Calculated properties

formula	space group	case	method	remark	result	experiment
La2ScNb intermetallic	#25	-	LDA	-	formation energy 0.4 eV/atom	-
DyTaO4	P2/c	-3% uniaxial strain along [010]	SCAN	not the ground state	maximum spin magnetic moment on a single atom 4.909 μ_B	-
ordered In0.5Ga0.5Sb	#46	-	PET-MAD-S 1.6 (machine-learned potential)	-	VRH shear modulus G 23.69 GPa; Hill Young's modulus E_H 60.28 GPa; maximum phonon frequency at Γ (simulation cell) 203.7 1/cm; energy relative to the R3m ordering -2.327 meV/atom; Hill-averaged Poisson ratio 0.272; Vickers hardness predicted by an empirical model 3.577 GPa	-
magnesium aluminum hydride (MgAl2H8)	#164	-	LDA	-	calculated direct gap E_g,dir 4.665 eV	-
gadolinium copper oxide (Gd2CuO4)	#139	-1% [001] uniaxial strain	PET-OMat-S (machine-learned potential)	-	atomic volume 13 Å³/atom	unstrained Gd2CuO4 (I4/mmm): volume 12.85 Å³/atom (diffraction)
Mg3Zn2CdSe6	P31m	-	r2SCAN+D4	-	lowest zone-centre optic mode frequency (negative when imaginary) 50.37 1/cm	-
Na2CO3	#12	ε_biax = -1.5% in the (001) plane	HSE06@PBE	-	calculated direct gap E_g,dir 6.085 eV	-
lithium iron fluoride (Li5FeF8)	#65	-	r2SCAN	-	magnetic moment per atom 0.4 μB/atom	-
niobium titanium molybdenum oxide (Nb2TiMoO8)	#8	-	r2SCAN	not the ground state	calculated VBM–CBM gap 0.0 eV	-
CaCdMo2O8	I-4	+1% biaxial strain in the (100) plane, other dimensions held	PBEsol	-	E_strained − E_unstrained 1.290 meV/atom; average in-plane stress (tensile positive) 1.947 GPa	-
aluminum zirconium oxide (Al2Zr2O7)	#12	-	vdW-DF-C09	-	formation energy -3.2 eV/atom	-
lanthanum platinum indium silicide (LaPtInSi2)	#25	+2% [100] uniaxial strain	LDA	-	calculated VBM–CBM gap 0.0 eV	-
HfGeO4	#113	-	PBEsol	-	formation energy -2.6 eV/atom	-
ordered In0.5Al0.5P0.5As0.5	#25	+4.5% shear, axes [100] and [001]	PBEsol	-	lowest zone-centre optic mode frequency (negative when imaginary) 76.50 1/cm	-
tantalum cobalt silicide (Ta3Co5Si2)	#127	-	PBE	-	maximum spin magnetic moment on a single atom 0.140 μ_B	-
B11 ZrAg	#129	-	r2SCAN	-	atomic volume 20 Å³/atom	volume 19.85 Å³/atom (diffraction)